Simulation summary

* As1 Li1 Sn1 (space group R-3m): PET-OMat-S (machine-learned potential) average volume per atom 23.1 Å^3/atom
* Ni1 Pd1 Si1 (space group P-62m): HSEsol average volume per atom 12.3 Å^3/atom
* Ga1 La2 Rh2 (space group Cmce): PBEsol average volume per atom 21.2 Å^3/atom
* Ag3AuSe2 (space group R32): PBEsol average volume per atom 21.3 Å^3/atom [experiment: Ag3AuSe2 (I4132): volume 20.52 Å³/atom (diffraction)]
* CrCo5 (space group Amm2): MACE-MPA-0 (machine-learned potential) average volume per atom 10.8 Å^3/atom
* Al1 Co1 Cu1 Ni1 (space group F-43m): MACE-MPA-0 (machine-learned potential) average volume per atom 11.6 Å^3/atom
* ordered ZrTa0.5Nb0.5Se2Te2 (space group C2/m): rVV10 average volume per atom 26.9 Å^3/atom
* F1 Mn1 Se1 (space group P3m1): r2SCAN+rVV10 average volume per atom 17.4 Å^3/atom
* As8 In1 Pb1 Si2 Zn4 (space group Amm2): PET-OMat-S (machine-learned potential) average volume per atom 24.4 Å^3/atom
* Ca1 F6 Ti1 (space group Fm-3m): r2SCAN+D3(BJ) average volume per atom 17.4 Å^3/atom [experiment: Ca1 F6 Ti1 (R-3m): volume 16.99 Å³/atom (diffraction)]
* Cu3 Fe1 Sb4 Te4 (space group Pm): SOGGA (remark: not the ground state) average volume per atom 27.2 Å^3/atom
* Ge1 Ni1 Ta1 (space group Pnma): MACE-MPA-0 (machine-learned potential) average volume per atom 14.3 Å^3/atom
* Ag4Si (space group P-421c): SCC-DFTB (tight binding) average volume per atom 19.2 Å^3/atom
* CrB4 (space group Pnnm): MACE-MPA-0 (machine-learned potential) average volume per atom 7.5 Å^3/atom [experiment: CrB4 (Immm): volume 7.48 Å³/atom (293 K, diffraction)]
* Co5 Fe3 (space group P3m1): PBEsol average volume per atom 10.3 Å^3/atom
* C1 N1 Ti2 W2 (space group I-4m2): PBEsol average volume per atom 12.3 Å^3/atom
* Ge1 La3 S2 (space group P-3m1): PBEsol average volume per atom 26.3 Å^3/atom
* Ba3CaPt6Cu2 (space group R3m): r2SCAN average volume per atom 20.2 Å^3/atom
* Ba2 F6 Ni1 (space group P-3m1): PET-OMat-S (machine-learned potential) average volume per atom 15.0 Å^3/atom
* Bi2 O6 Ra1 (space group C2/m): PBEsol average volume per atom 18.0 Å^3/atom
* Sc2VAsO8 (space group I-4m2): TPSS average volume per atom 11.9 Å^3/atom
* Pd2AuZn (space group Fm-3m): PET-OMat-S (machine-learned potential) average volume per atom 15.7 Å^3/atom
* Pd2Sn2Te7Se (space group P1): PBEsol average volume per atom 27.9 Å^3/atom
* BaSrSn2F12 (space group R-3m): HSE06 average volume per atom 14.7 Å^3/atom
* Ga2Ti2O7 (space group P21/c): MACE-MPA-0 (machine-learned potential) average volume per atom 13.2 Å^3/atom
* SnCd2HgSe4 (space group I-4): r2SCAN average volume per atom 31.3 Å^3/atom
* As1 S4 Se1 Zr4 (space group Cm): PBEsol average volume per atom 21.0 Å^3/atom
* Au6Cu (space group I4/mmm): r2SCAN (remark: doubtful: the cells may differ in a second way, such as a distortion that only some of them made, so their differences needn't come from the stated change) average volume per atom 16.7 Å^3/atom
* Al2 Ga1 N3 Zr6 (space group C2/m): PET-OMat-S (machine-learned potential) average volume per atom 16.5 Å^3/atom
* Au1 Cu1 In2 Te4 (space group Fmm2): PET-OMAD-S+D3(BJ) (machine-learned potential) average volume per atom 30.1 Å^3/atom
* GeSiO4 (space group I41md): PBEsol average volume per atom 8.6 Å^3/atom
* K1 Na1 Pd1 S2 (space group Cmc2_1): r2SCAN average volume per atom 22.3 Å^3/atom